Computed values

r²SCAN run on Pt14CoMo (space group P4/mmm), neutral platinum-site vacancy (VPt) (site 3 of 5), 32-atom simulation cell finished: density of states within about 0.4 eV of the Fermi level = 1.105 states/eV per atom, spin polarisation near the Fermi level = -4.25 %, largest spin moment on one atom = 2.325 μB
LDA run on FeSi2, (110) thin film, film thickness ~8 Å finished: computed band gap = 0.00 eV
HSE06 run on CdS (space group R3m) finished: volume = 25.5 Å³ per atom; vs experiment: CdS (F-43m): volume = 24.81 Å³/atom (diffraction)
GAM run on Sn4Au2Ni (space group C2/m), (001) slab, film thickness 11.5 Å (remark: doubtful: it includes the strain energy of another functional's geometry) finished: surface energy = 0.30 J/m²
GGA-PBEsol run on PdIrHfSc (space group F-43m) finished: volume = 17.1 Å³ per atom
r²SCAN-L run on PtN2 (space group Pa-3), tungsten incorporated on the platinum sublattice (WPt), substituted fraction x = 1/8 finished: net spin moment of the cell = 2.061 μB, largest spin moment on one atom = 1.543 μB
r²SCAN+SOC run on Sc4Y (space group I4/mmm), (110) slab, film thickness 4.7 Å finished: surface energy = 1.09 J/m²
HSE06 run on WMoGe4 (space group Cmmm), neutral Mo vacancy, 36-atom cell finished: density of states within about 0.4 eV of the Fermi level = 0.129 states/eV per atom
r²SCAN+rVV10 run on SnCrO4 (space group I-4m2), (100) slab, film thickness 3.8 Å finished: electron affinity = 6.03 eV
r²SCAN run on V4In2CN (space group P-3m1) finished: density of states within about 0.4 eV of the Fermi level = 0.750 states/eV per atom
r²SCAN run on TaZrK2O6 (space group Fm-3m), neutral native zirconium interstitial (Zr_i), 40-atom simulation cell finished: largest shift of a host atom = 1.039 Å
GGA-PBEsol run on Pu (space group Fddd), (010) slab, film thickness 12.4 Å finished: work function = 3.27 eV
HSE06+D3 run on AsSBr (space group P21/m), sheet, 2 layers finished: computed smallest direct gap = 2.197 eV
r²SCAN run on 4H(b)-TaSe2, silicon incorporated on the selenium sublattice (SiSe) (site 1 of 2), substituted fraction x = 1/24 (remark: doubtful: it includes the strain energy of another functional's geometry) finished: substitution energy = 2.48 eV
r²SCAN run on WSi2C3 (space group P3m1), neutral hydrogen in an interstitial position (H_i), 24-atom simulation cell finished: largest shift of a host atom = 0.190 Å
rVV10 run on AlInCl6 (space group C2), 2D slab, 1-layer finished: ionization energy = 8.04 eV
HSEsol run on Sc6P3As2Sb (space group C2/m) finished: density of states within about 0.4 eV of the Fermi level = 0.106 states/eV per atom
revTPSS run on AgBO2 (space group I-42d), (110) slab, film thickness 8.2 Å finished: computed smallest direct gap = 1.511 eV
HSE06 run on Pd8SbSe2 (space group C2/m), (100) slab, film thickness 7.0 Å finished: density of states within about 0.2 eV of the Fermi level = 0.263 states/eV per atom
HSE06 run on IrWNbO9 (space group P3), neutral native oxygen interstitial (O_i), 36-atom simulation cell, with respect to the elemental phases (remark: doubtful: it includes the strain energy of another functional's geometry) finished: formation energy = 0.82 eV
MACE-MPA-0 (machine-learned potential) run on Sn4SeS4 (space group I4/m) finished: elastic constant C44 = 11.85 GPa, highest zone-centre vibration of the computed cell = 179.1 cm⁻¹, energy of mixing from Sn4S5 and Sn4Se5 in the I4/m structure = -1.572 meV/atom, Poisson's ratio (Hill average) = 0.344, longitudinal speed of sound in a polycrystal = 3.785 km/s, transverse speed of sound in a polycrystal = 1.847 km/s
r²SCAN+rVV10 run on Sr2Cs2AsSb (space group P4mm), neutral cesium-site vacancy (VCs) (9-fold site), 24-atom simulation cell (remark: doubtful: the moment doesn't fit the electron count, so bands are partly filled on this k-mesh) finished: net spin moment of the cell = 0.785 μB, largest spin moment on one atom = 0.088 μB
HISS run on Ba2AuN (space group R3m), (11-20) surface, 4.0 Å film (remark: doubtful: it includes the strain energy of another functional's geometry) finished: surface energy = 0.25 J/m²
HSE06 run on AlNaCs2F6 (space group Fm-3m) finished: computed widest gap near the Fermi level = 9.203 eV, computed gap between filled and empty levels = 9.203 eV